Simulation summary

Formula, Symmetry, Case, expt., Theory, Result
YInGa2O6, P-3m1, -1.5% (0001) biaxial strain, -, LAK, mean electron mass 0.33 m_e
zinc blende AlP, F-43m, -, "band gap 2.45 eV (300 K, indirect absorption edge)", HSE06@PBE, calculated band gap 2.34 eV
CaAl2HfO6, Imm2, -, -, DFT (LDA), calculated band gap 4.08 eV
WCrO6, P4/mmm, at the lattice parameters of WMoO6, -, DFT-PBE, net moment 0.03 μB/atom
Mn2BiCl, P-6m2, -, -, r2SCAN+rVV10, largest spin moment on one atom 4.262 μB
Mg2MnNb2O8, C2/c, -, -, PBE+U, lattice constant a 19.50 Å; lattice constant b 6.058 Å; lattice constant c 5.217 Å; β of the conventional cell 90.20 °
HfTiO4, Pmmm, -, -, PET-OMat-S (machine-learned potential), volume 11.7 Å³/atom
In3GaSe4, Pm, -, -, PBE+D3(BJ), hole mass (harmonic mean over directions) 0.112 m_e
HfZrTi2Si4, Pm, +3.6% (001) biaxial strain, -, SevenNet-0 (machine-learned potential), "energy relative to the unstrained cell 25.90 meV/atom; mean in-plane stress, positive in tension 6.859 GPa"
SrZrO3, Pnma, +1.5% [010] uniaxial strain, -, DFT-PBEsol, longest distance from Zr to its first shell of neighbours 2.116 Å; mean transverse strain -0.374 %
2H-InAs, -, -, a = 4.274 Å (wurtzite); InAs (F-43m): density 5.66 g/cm³ (300 K), DFT-PBE, density 5.345 g/cm³; mean distance to the nearest neighbour 2.673 Å; lattice constant a 4.359 Å; lattice constant c 7.163 Å; mean distance from the As site to its 4 nearest neighbours 2.675 Å
KSrCO3F, P-6m2, on the lattice of KCaCO3F, "unstrained KSrCO3F (P-6m2): optical gap 6.36 eV (single crystal, UV transmission cut-off wavelength)", B3LYP, calculated band gap 6.45 eV